First-principles data

## CdBr2, 2D sheet
PBEsol results
remark: without LO-TO splitting
highest optical phonon frequency at Γ: 178 1/cm

## Mg4HfN4 (P-43m, No. 215)
PET-MAD-S 1.6 (machine-learned potential) results
remark: without LO-TO splitting
highest optical phonon frequency at Γ: 672 1/cm

## MgPb (Pmma), +1.5% biaxial strain in the (001) plane
r2SCAN results
remark: without LO-TO splitting
highest optical phonon frequency at Γ: 166 1/cm

## Zr2N2ClBr (Pmm2, No. 25)
PBE+D3(BJ) results
remark: without LO-TO splitting
highest optical phonon frequency at Γ: 645 1/cm

## Hf3NbFe8 (P3m1, No. 156)
PET-OMat-S (machine-learned potential) results
remark: without LO-TO splitting
highest optical phonon frequency at Γ: 326 1/cm

## hexagonal Gd2O3 (P-3m1), -1.5% uniaxial strain along [1-100]
r2SCAN results
remark: without LO-TO splitting
highest optical phonon frequency at Γ: 481 1/cm
expt.: unstrained Gd2O3 (Ia-3): highest zone-centre phonon = 569 cm⁻¹ (powder, Raman)

## Pb2CuIn (P4/mmm, No. 123)
MACE-MPA-0 (machine-learned potential) results
remark: without LO-TO splitting
highest optical phonon frequency at Γ: 101 1/cm

## cubic SrHfO3 (Pm-3m)
PBE results
remark: without LO-TO splitting
highest optical phonon frequency at Γ: 567 1/cm

## hexagonal PtSn, -2% [11-20] uniaxial strain
optB88-vdW results
remark: without LO-TO splitting
highest optical phonon frequency at Γ: 170 1/cm

## MgSiO3 (R3c)
PBE results
remark: without LO-TO splitting
highest optical phonon frequency at Γ: 809 1/cm
expt.: MgSiO3 (R-3): highest zone-centre phonon = 802 cm⁻¹ (powder, 293 K, Raman spectroscopy)

## HfSnS4 (P-4m2)
MACE-MPA-0 (machine-learned potential) results
remark: without LO-TO splitting
highest optical phonon frequency at Γ: 302 1/cm

## β-K2CO3
PBE results
remark: without LO-TO splitting
highest optical phonon frequency at Γ: 1372 1/cm

## diamond-cubic Ge (Fd-3m)
GFN1-xTB (tight binding) results
remark: without LO-TO splitting
highest optical phonon frequency at Γ: 228 1/cm
expt.: highest zone-centre phonon = 300.5 cm⁻¹ (diamond cubic, 300 K, micro-Raman spectroscopy)

## ordered ZnSe0.5Te0.5 (P3m1, No. 156), -0.5% (11-20) biaxial strain
PET-MAD-S 1.6 (machine-learned potential) results
remark: without LO-TO splitting
highest optical phonon frequency at Γ: 209 1/cm

## zinc-blende ZnS (F-43m, No. 216), +1.5% (001) biaxial strain
PBE results
remark: without LO-TO splitting
highest optical phonon frequency at Γ: 258 1/cm
expt.: unstrained ZnS (F-43m): highest zone-centre phonon = 277 cm⁻¹ (Raman scattering at room temperature)

## wurtzite InN (P6_3mc, No. 186), +1.5% shear deformation between [11-20] and [0001]
r2SCAN+D3(BJ) results
remark: without LO-TO splitting
highest optical phonon frequency at Γ: 581 1/cm
expt.: InN (F-43m): highest zone-centre phonon = 457 cm⁻¹ (film, Raman scattering)

## CdPbS2 (P4/mmm, No. 123), pressurized to 6 GPa
PBE results
remark: without LO-TO splitting
highest optical phonon frequency at Γ: 216 1/cm

## InAlPAs (Pmm2, No. 25)
r2SCAN results
remark: without LO-TO splitting
highest optical phonon frequency at Γ: 400 1/cm

## cubic CaTiO3 (Pm-3m, No. 221)
PET-OMAD-S (machine-learned potential) results
remark: without LO-TO splitting
highest optical phonon frequency at Γ: 574 1/cm

## CaZn2As2 (P-3m1, No. 164)
PET-MAD-S 1.6 (machine-learned potential) results
remark: without LO-TO splitting
highest optical phonon frequency at Γ: 211 1/cm

## SbBa3 (Fm-3m, No. 225)
MACE-MPA-0 (machine-learned potential) results
remark: without LO-TO splitting
highest optical phonon frequency at Γ: 45 1/cm

## TlScF4 (P4/mmm, No. 123)
LDA results
remark: without LO-TO splitting
highest optical phonon frequency at Γ: 560 1/cm

## MnBi2Te4, 2D sheet
PET-OMat-S (machine-learned potential) results
remark: without LO-TO splitting
highest optical phonon frequency at Γ: 142 1/cm

## LaYO3 (P3m1, No. 156)
PBEsol results
remark: without LO-TO splitting
highest optical phonon frequency at Γ: 492 1/cm

## HfGeO4 (Cmmm, No. 65), same cell size and shape as TiGeO4
r2SCAN results
remark: without LO-TO splitting
highest optical phonon frequency at Γ: 950 1/cm

## B2 CoAl
LDA results
remark: without LO-TO splitting
highest optical phonon frequency at Γ: 347 1/cm

## KYF4 (R-3m, No. 166), +3% shear deformation between [0001] and [1-100]
SevenNet-0 (machine-learned potential) results
remark: without LO-TO splitting
highest optical phonon frequency at Γ: 427 1/cm

## ZnGeN2 (R3m, No. 160)
PBEsol results
remark: without LO-TO splitting
highest optical phonon frequency at Γ: 761 1/cm
expt.: ZnGeN2 (Pna21): highest zone-centre phonon = 785.9 cm⁻¹ (single crystal, polarized micro-Raman)

## Sn3SSe2 (Immm, No. 71)
LDA results
remark: without LO-TO splitting
highest optical phonon frequency at Γ: 175 1/cm

## Pb3Ge2 (R-3m)
LDA results
remark: without LO-TO splitting
highest optical phonon frequency at Γ: 117 1/cm

## L10 NiCu (P4/mmm, No. 123), +1.5% (100) biaxial strain
EAM (force field) results
remark: without LO-TO splitting
highest optical phonon frequency at Γ: 262 1/cm

## InGa3Al2Sb6 (P3m1)
MACE-MPA-0 (machine-learned potential) results
remark: without LO-TO splitting
highest optical phonon frequency at Γ: 284 1/cm